{"formula": "VRh2Ag", "sg": "No. 40", "xc": "DFT (PBEsol)", "volume [Å³/atom]": 14.0}
{"formula": "CsGaTe2", "sg": "No. 2", "xc": "vdW-DF3-opt2", "volume [Å³/atom]": 39.7, "experiment": "CsGaTe2 (C2/c): volume 38.40 Å³/atom (diffraction)"}
{"formula": "Li4SrSb2", "sg": "R-3m", "xc": "DFT-LDA", "volume [Å³/atom]": 21.7}
{"formula": "InGa3P3Sb", "sg": "No. 156", "case": "+1.6% (11-20) biaxial strain", "xc": "HSEsol+SOC", "volume [Å³/atom]": 23.6}
{"formula": "Zr3TiS8", "sg": "No. 166", "xc": "rVV10", "volume [Å³/atom]": 22.8}
{"formula": "Ga3AlN3Sb", "sg": "Cm", "case": "-1.2% biaxial strain in the (001) plane", "xc": "BEEF-vdW", "volume [Å³/atom]": 15.1}
{"formula": "MgAlGaSnAs4", "sg": "No. 82", "case": "at 4 gigapascals", "xc": "r2SCAN meta-GGA", "volume [Å³/atom]": 23.7}
{"formula": "Ti2Se3", "sg": "No. 167", "case": "+1% (0001) biaxial strain", "xc": "GFN1-xTB (tight binding)", "volume [Å³/atom]": 20.4}
{"formula": "Cd2Si2P3As", "sg": "No. 5", "xc": "DFT (PBEsol)", "volume [Å³/atom]": 21.5}
{"formula": "InAlN2", "sg": "No. 166", "case": "+0.8% (11-20) biaxial strain", "xc": "DFT (PBEsol)", "volume [Å³/atom]": 10.5}
{"formula": "La3RuZn2", "sg": "P4/mmm", "xc": "SevenNet-l3i5 (machine-learned potential)", "volume [Å³/atom]": 25.1}
{"formula": "Sc2Au4Cu2B", "sg": "No. 139", "xc": "HSE06 hybrid DFT", "volume [Å³/atom]": 16.2}